## VSe [Cmcm], +0.75% shear strain between [010] and [001]
GGA-PBEsol results
largest local spin magnetic moment μ_spin: 2.002 μB
total energy per atom referenced to zero strain: 0.329 meV/atom
shear component of the stress tensor: 0.849 GPa

## CdCoF4 [Cmmm], shear strain of +4.5% between the [001] and [100] directions
GGA-PBEsol results
largest local spin magnetic moment μ_spin: 2.616 μB
total energy per atom referenced to zero strain: 3.097 meV/atom
shear component of the stress tensor: 1.621 GPa

## NiBr2 [R-3m], biaxial ε∥ = +0.8%, (0001) plane
PBE+D3(BJ) results
largest local spin magnetic moment μ_spin: 1.370 μB
total energy per atom referenced to zero strain: 0.859 meV/atom
mean in-plane stress (negative in compression): 0.809 GPa
experiment: unstrained NiBr2 (R-3m): ordered moment = 2 μB (for Ni)

## CdMnCl4, isolated sheet, biaxial strain ε∥ = +3.6%
r²SCAN results
largest local spin magnetic moment μ_spin: 4.538 μB

## LiEu4Sb2 [I-42d]
PBE+U results
largest local spin magnetic moment μ_spin: 6.780 μB

## Fe2SbTe [P-6m2]
HSE results
largest local spin magnetic moment μ_spin: 2.526 μB

## CsGaRe2O6 [P4/mmm]
GGA-PBEsol results
remark: doubtful
largest local spin magnetic moment μ_spin: 0.111 μB

## Fe5Sn2As [Pbam]
GGA-PBE results
largest local spin magnetic moment μ_spin: 2.390 μB

## RbNiV2O7 [P2/c]
r²SCAN results
largest local spin magnetic moment μ_spin: 0.940 μB

## Pb2NiWO6 [Fm-3m], uniaxially strained by +2% along [001]
LAK results
largest local spin magnetic moment μ_spin: 1.729 μB

## yavapaiite-type BaMoP2O8, biaxial ε∥ = +0.8%, (001) plane
r2SCAN+rVV10 results
remark: doubtful: differences from other cells or methods may come from unequal k-meshes, smearings or other settings
largest local spin magnetic moment μ_spin: 1.772 μB
experiment: unstrained BaMoP2O8 (monoclinic yavapaiite-type, C2/m): ordered moment = 1.42 μB (for Mo, 1.5 K, neutron powder diffraction)

## Re2SeTe3 [P3m1]
GGA-PBEsol results
remark: doubtful
largest local spin magnetic moment μ_spin: 0.498 μB